First-principles data

* FeGdO3 (No. 62): optB88-vdW formation energy from the elements -2.66 eV per atom [experiment: formation enthalpy = -1360 kJ/mol (298.15 K, solid-state electrochemical cells and DSC)]